{"compound": "FeSbTe", "space_group": "P21/c", "system": "+2.25% uniaxial strain along [100], other dimensions held", "method": "DFT (PBEsol)", "hole effective mass (harmonic mean over directions) [m₀]": 0.635, "E(ε) − E(0) [meV/atom]": 6.742, "uniaxial tensile stress (negative in compression) [GPa]": 4.817}
{"compound": "hafnium ruthenium germanide Hf2RuGe2", "space_group": "P4/mbm", "method": "DFT (r2SCAN)", "elastic stiffness c33 [GPa]": 253.4, "elastic stiffness c44 [GPa]": 105.9, "Poisson's ratio (Voigt–Reuss–Hill average)": 0.300, "longitudinal wave velocity of the polycrystalline aggregate [km/s]": 4.903, "vt (polycrystal) [km/s]": 2.619, "θD from elastic constants [K]": 338.6}
{"compound": "Rh-Cu compound RhCu7", "space_group": "Fm-3m", "method": "DFT (r2SCAN)", "ΔEf [eV atom⁻¹]": 0.00}
{"compound": "A15 Mo3Pt", "system": "-2% biaxial strain in the (001) plane", "method": "MACE-MPA-0 (machine-learned potential)", "mean atomic volume [A^3/atom]": 15.4, "measured": "unstrained Mo3Pt (Pm-3n): volume = 15.50 Å³/atom (diffraction)"}
{"compound": "C4H8N3O4As", "space_group": "P1", "system": "at 2 GPa", "method": "r2SCAN+D3(BJ)", "remark": "doubtful", "hole effective mass (harmonic mean over directions) [m₀]": 4.417}
{"compound": "InNiF3", "space_group": "Pm-3m", "method": "DFT (r2SCAN)", "net magnetic moment μ [Bohr magnetons per atom]": 0.00}
{"compound": "hafnium aluminum fluoride HfAl2F8", "space_group": "C2/m", "method": "DFT (PBEsol)", "ε(0)": 8.0}
{"compound": "barium calcium titanium oxide BaCaTi2O6", "space_group": "Pmm2", "system": "+2.4% biaxial strain in the (100) plane", "method": "DFT (r2SCAN)", "computed Eg^dir [eV]": 3.174}
{"compound": "ordered ZnGa0.5Al0.5", "space_group": "C2/m", "system": "-1.2% biaxial strain in the (001) plane", "method": "DFT (r2SCAN)", "E(ε) − E(0) [meV/atom]": 2.588, "average in-plane stress (tensile positive) [GPa]": -2.164}
{"compound": "In2Ga5As5Sb2", "space_group": "R3m", "system": "at 4 GPa", "method": "hybrid DFT (HSE06)", "computed energy band gap [eV]": 0.44}
{"compound": "AgInTe2", "space_group": "I-42d", "system": "+1% biaxial strain in the (100) plane, other dimensions held", "method": "hybrid DFT (HSE06)", "computed Eg^dir [eV]": 0.947, "E(ε) − E(0) [meV/atom]": 1.788, "average in-plane stress (tensile positive) [GPa]": 0.820, "measured": "unstrained AgInTe2 (I-42d): smallest direct gap = 1.12 eV (300 K, absorption)"}
{"compound": "Au-Cu compound AuCu", "space_group": "Pm-3m", "method": "AM05", "electronic density of states near the Fermi level (within about 0.2 eV) [states/eV per atom]": 0.299, "mean carrier speed at the Fermi energy [10⁵ m/s]": 10.98, "elastic stiffness c11 [GPa]": 171.5, "elastic stiffness c12 [GPa]": 175.7, "elastic stiffness c44 [GPa]": 91.22}
{"compound": "niobium ruthenium oxide NbRu3O8", "space_group": "C2/m", "method": "DFT (r2SCAN)", "mean atomic volume [A^3/atom]": 10.8}
{"compound": "SrAl2O4", "space_group": "P21", "method": "RS-DDH", "computed energy band gap [eV]": 7.51, "measured": "band gap = 6.5 eV"}
{"compound": "scandium nickel silicide ScNi3Si2", "space_group": "P6/mmm", "method": "RPA@r2SCAN", "ΔEf [eV atom⁻¹]": -0.62}
{"compound": "Ti-Ag-Pt compound TiAg2Pt", "space_group": "P4/mmm", "method": "DFT (PBEsol)", "electronic density of states near the Fermi level (within about 0.2 eV) [states/eV per atom]": 1.048, "mean carrier speed at the Fermi energy [10⁵ m/s]": 2.913, "electron spin polarization in an energy window around EF [%]": 31.65, "highest spin magnetic moment among all atomic sites [μ_B]": 0.708}
{"compound": "barium titanium oxide Ba3Ti2O7", "space_group": "Imm2", "system": "-3% biaxial strain in the (010) plane", "method": "SG4", "E(ε) − E(0) [meV/atom]": 21.81, "average in-plane stress (tensile positive) [GPa]": -9.047}
{"compound": "P2OS2", "space_group": "C2/m", "method": "rev-vdW-DF2", "remark": "doubtful", "electron effective mass m* [m₀]": 0.40}
{"compound": "Zn3Pb2S4Se", "space_group": "I-4m2", "method": "DFT (r2SCAN)", "remark": "doubtful: the gap is so narrow that the bands may be inverted", "electron effective mass m* [m₀]": 1.21}
{"compound": "lanthanum zinc aluminum silicide LaZnAl2Si", "space_group": "I4mm", "method": "DFT (r2SCAN)", "lattice constant a [Å]": 4.250, "length of lattice vector c [Å]": 10.72, "crystal density [g/cc]": 4.910, "mean NN distance [Å]": 2.643}
{"compound": "wurtzite zinc telluride", "space_group": "P63mc", "system": "-1% uniaxial strain along [11-20]", "method": "PET-OMAD-S+D3(BJ) (machine-learned potential)", "E(ε) − E(0) [meV/atom]": 0.577, "uniaxial tensile stress (negative in compression) [GPa]": -0.682}
{"compound": "alpha-Ti", "space_group": "P63/mmc", "system": "+0.5% biaxial strain in the (11-20) plane", "method": "GFN1-xTB (tight binding)", "mean atomic volume [A^3/atom]": 18.4, "measured": "unstrained Ti (P63/mmc): volume = 17.66 Å³/atom (diffraction)"}
{"compound": "SnGeP4Te8", "space_group": "C2/m", "system": "on the lattice of SnGeAs4Te8", "method": "hybrid DFT (HSE06)", "remark": "doubtful: a control may not isolate what it is meant to, or may not be quite as described", "computed energy band gap [eV]": 0.38}
{"compound": "indium aluminum arsenide In2AlAs3", "space_group": "P-3m1", "method": "RPA@r2SCAN", "remark": "doubtful: it includes the strain energy of another functional's geometry", "ΔEf [eV atom⁻¹]": -0.15}